Relaxed structures from a DFT study of Cl on F's site in CaF2 (Fm-3m)

They can include metastable forms and reference structures, such as a clean host or a free molecule. Learned potentials proposed many of the starting structures, and made any amorphous part.

A periodic cell (Ca20ClF39, charge +3, atomic moments summing to 0.9 μB), relaxed in r2SCAN with forces of up to 0.19 eV/Å left:
60
Lattice="-2.7192 5.4383 8.1575 8.1575 5.4383 2.7192 -8.1575 5.4383 -2.7192" pbc="T T T"
Cl -6.814 6.821 -1.364
F -4.045 4.142 -1.331
F -5.007 6.828 -1.332
Ca -2.687 2.734 -0.088
Ca -0.064 5.486 0.005
Ca -2.752 8.172 0.08
Ca -5.358 5.081 0.224
F -6.816 6.816 1.088
F -0.465 1.389 1.327
F -4.116 6.7 1.281
F -1.391 9.576 1.324
F -3.989 3.924 1.45
F -1.392 4.065 1.37
F 1.359 4.141 1.356
F -1.384 6.83 1.435
F 1.359 6.8 1.356
F -4.102 9.489 1.367
F 1.36 9.488 1.354
Ca 2.785 5.487 2.707
Ca -5.418 8.162 2.707
Ca -2.738 5.477 2.764
Ca 0.015 8.118 2.757
Ca -2.748 10.79 2.761
Ca -0.097 3.119 2.93
F -1.37 12.338 3.914
F 4.356 6.74 4.022
F -9.471 9.447 4.007
F -1.372 9.52 4.047
F -4.078 6.818 4.075
F 1.471 6.791 4.127
F 1.317 9.448 4.144
F -6.783 9.517 4.102
F -4.077 9.467 4.075
F -4.077 12.151 4.075
F -1.432 4.245 4.209
F 1.398 4.16 4.162
F -1.299 6.838 4.245
Ca -0.079 10.936 5.335
Ca -2.734 8.161 5.443
Ca -5.406 10.79 5.389
Ca -2.779 13.54 5.378
Ca 0.083 5.504 5.539
Ca 2.776 8.102 5.495
F 1.302 12.277 6.624
F -1.397 9.598 6.71
F 1.432 9.681 6.664
F -1.468 12.231 6.743
F -4.054 9.487 6.782
F 4.08 9.509 6.794
F -4.355 12.177 6.849
F -4.041 6.7 6.866
F 1.374 6.897 6.963
F -1.345 6.816 7.061
Ca 0.096 8.551 7.939
Ca -2.802 15.958 7.924
Ca 2.737 10.912 8.105
Ca -0.011 13.555 8.115
F 3.989 9.361 9.42
F 1.385 12.267 9.433
F 1.392 9.499 9.499
